Simulation summary

- SnPbTe2 (space group R-3m): PBEsol atomic volume 32.3 Å³/atom
- Co4Cu3Al7 (space group P3m1), uniaxially strained by -1.6% along [11-20]: MACE-MPA-0 (machine-learned potential) atomic volume 12.9 Å³/atom
- LiAgB2Si2 (space group P-3m1), 1.5 GPa: MACE-MPA-0 (machine-learned potential) atomic volume 13.1 Å³/atom
- Sb10Te3 (space group R-3m), under biaxial strain of +3% in the (0001) plane: PET-OMat-S (machine-learned potential) atomic volume 33.7 Å³/atom [lab value: unstrained Sb10Te3 (R-3m): volume 30.84 Å³/atom (293 K, diffraction)]